Q: What does PET-OMAD-S (machine-learned potential) give for NiAs-type SnCu (space group P63/mmc)?
A: The volume is 18.2 Å³/atom.
In the lab, it shows a volume of 19.33 Å³/atom (diffraction).

Q: What does SevenNet-l3i5 (machine-learned potential) give for trigonal NaTiS2 (space group P-3m1)?
A: The volume is 18.4 Å³/atom.
When NaTiS2 (R-3m) is measured, the volume is 17.87 Å³/atom (diffraction).

Q: What does SevenNet-0 (machine-learned potential) give for cubic CrRuFeGa (space group F-43m)?
A: The volume is 12.7 Å³/atom.

Q: What does PBEsol give for rhombohedral Ta2NbMo3 (space group R-3m)?
A: The volume is 17.0 Å³/atom.

Task: estimate the PET-OMAD-S (machine-learned potential) result for alpha-MoB2 (space group P6/mmm).
Answer: volume 8.6 Å³/atom
When it is measured, the volume is 8.36 Å³/atom (diffraction).

Q: What does r²SCAN give for tetragonal Ba8PbGeP2 (space group P4/mmm) ((2+2) SL)?
A: The volume is 42.0 Å³/atom.

Task: estimate the rVV10 result for tetragonal CuAgSc2S4 (space group I-4) ((1+1) SL).
Answer: volume 22.9 Å³/atom

Task: estimate the PBEsol result for rhombohedral Rh2PtTi2Al2 (space group R3m) ((1+1) SL).
Answer: volume 15.3 Å³/atom